Calculated properties

Compound; Space group; Case; experimental value; Theory; Remark; Result
MgNiIr5CdB2; Cmmm; (010) surface, slab: large; -; DFT-r2SCAN; -; "adsorption energy of H2O by r2SCAN -0.84 eV; adsorption energy of NH3 by r2SCAN -1.22 eV; adsorption energy of H2O less that of NH3 by r2SCAN 0.38 eV"
2H delafossite CuAlO2; -; -; -; r2SCAN+U; -; calculated least direct gap 3.44 eV
Ni3GaAlSi4; No. 44; -; -; DFT-r2SCAN; -; "shear modulus 75 GPa; Young's modulus 193 GPa"
bcc Mo; -; -; volume 15.57 Å³/atom (diffraction); DFT-r2SCAN; -; volume 15.6 Å³ per atom
CaFe4Si2; No. 136; -; -; DFT-r2SCAN; -; "largest atomic moment 2.60 μB; magnetisation 1.11 T; size of the spin polarisation at Fermi level 25 %; lead of parallel spins over the best other order 13 meV per magnetic atom"
ZnGe2Te(0001) surface; No. 164; -; -; DFT-r2SCAN; -; work function 5.77 eV
Co4Ge3As; No. 6; -; -; DFT-r2SCAN; -; calculated band gap 0.00 eV
WNiPt(20-1) surface; No. 11; NSP calculation; -; DFT-r2SCAN; -; surface energy 2.53 J/m²
Na23AuSi12O36; No. 1; -; -; DFT-HSE06; -; formation energy -2.37 eV per atom
NaSn6Ge24MoTe32; P1; -; -; r2SCAN+rVV10; -; formation energy -0.10 eV per atom
Y2AuAlO5(10-10) surface; No. 187; -; -; DFT-r2SCAN; may be polar; surface energy 1.04 J/m²
IrCuB; No. 43; -; -; DFT-r2SCAN; -; magnetic moment 0.00 μB per atom
CaHfN2(10-14) surface; No. 166; -; -; DFT-r2SCAN; -; surface energy 1.12 J/m²
CoRuAlSi; No. 51; -; -; DFT-r2SCAN; -; "largest atomic moment 0.71 μB; magnetisation 0.00 T; size of the spin polarisation at Fermi level 0.00 %; lead of parallel spins over the best other order -12 meV per magnetic atom"
Ca3WO6; No. 146; -; -; r2SCAN+U, at 0 K, by one route; -; spontaneous polarisation 49.3 μC/cm²
LaAuSb(10-12) surface; No. 194; -; -; DFT-r2SCAN; -; surface energy 0.84 J/m²
Rb3BaIO6; No. 167; -; -; DFT-r2SCAN; -; "mean surface energy of the equilibrium shape 0.39 J/m²; share of the equilibrium shape on its main form of face 78 %; flatness of the equilibrium shape 1; elongation of the equilibrium shape 2.78; sphericity of the equilibrium shape 0.81; formation energy of a 5 nm particle -1.472 eV per atom"
Zr5PbB8Bi; No. 156; -; -; r2SCAN+rVV10; -; formation energy -0.88 eV per atom
ZnInAlO4; Cmcm; (110) surface; -; DFT-r2SCAN; -; "semilocal electron affinity 4.06 eV; semilocal ionisation energy 6.30 eV"
Cs3Ga9Al4As10; Pm-3; -; -; r2SCAN+rVV10; -; calculated band gap 0.00 eV
LiAg2CeF6; No. 225; -; -; DFT-HSE06; -; formation energy -2.59 eV per atom
V5NiRh2; No. 115; -; -; DFT-r2SCAN; -; magnetic moment 0.27 μB per atom
Mg2RuBr6; No. 162; -; -; DFT-HSE06; -; calculated band gap 3.37 eV
spinel MgIn2O4; No. 227; missing oxygen atom; -; the study of a defect (r2SCAN, against HSE06's band edges); -; mid-gap formation energy of an O vacancy at the oxygen-poor limit 0.38 eV
Cu2HgSnTeSe3; Cm; -; -; r2SCAN+rVV10; -; "density 6.58 g/cm³; energy above competing phases 30 meV/atom; cohesive energy 3.16 eV/atom"
RbRhS2(10-14) surface; No. 166; -; -; r2SCAN+rVV10; -; surface energy 0.60 J/m²
Pd3Te2; P21/m; -; -; DFT-r2SCAN; -; "shear modulus 22 GPa; Young's modulus 58 GPa"
Ti3Nb2B4C4; No. 166; -; -; DFT-PBEsol; -; volume 9.5 Å³ per atom
WAs2S2; No. 7; -; -; an optimally tuned hybrid (PBE-based); -; "tuned share of exact exchange at short range 24.7 %; spread of the Wannier function that it's tuned on 3.67 Å²"
Cu12AsSe3S2; P-1; -; -; DFT-PBEsol; -; volume 15.3 Å³ per atom
MgHf(BO3)2; No. 148; -; -; r2SCAN+rVV10; -; "density 5.48 g/cm³; energy above competing phases 6 meV/atom; cohesive energy 6.93 eV/atom"
ordered InSb0.25As0.25P0.5; No. 121; -; -; r2SCAN+rVV10; -; "density 5.28 g/cm³; energy above competing phases 30 meV/atom; cohesive energy 3.23 eV/atom"